Calculated properties

Fe2SiO4 (ferrous orthosilicate) [Pnma, #62] was studied in LDA, where its volume equals 9.9 Å³ per atom. When Fe2SiO4 (Pnma) is measured, the volume is 10.96 Å³/atom (296 K, diffraction). Within CAM-B3LYP, NiPS3 (nickel thiophosphate) [C2/m, #12] (on the r2SCAN+rVV10 structure) is found to have a computed band gap of 5.82 eV. Measurements on it find a band gap of 1.8 eV (monoclinic layered, single crystal, spectroscopic ellipsometry). chalcopyrite ZnSiP2 [I-42d] was studied in r2SCAN, where its volume equals 18.9 Å³ per atom. Within vdW-DF-cx, helvite (Be3Mn4O12SSi3) is found to have an energy of formation of -2.30 eV per atom. Within RPBE, Al2Mg3O12Si3 [Ia-3d, #230] is found to have a computed least direct gap of 4.89 eV. As measured, Al2Mg3O12Si3 (Ia-3d) has a band gap of 8.7 eV (pyrope, 300 K, normal-incidence specular reflectance). ThO2 [Fm-3m] was studied in revPBE, where its lattice constant a equals 5.641 Å. As measured, it has a = 5.6 Å. CoZr2 [I4/mcm, #140] was studied in revPBE, where its energy of formation equals -0.26 eV per atom. When it is measured, the formation enthalpy is -79.3 kJ/mol, or -0.274 eV per atom (by direct synthesis calorimetry). Within RPBE, HfRh3 [Pm-3m] is found to have an energy of formation of -0.71 eV per atom.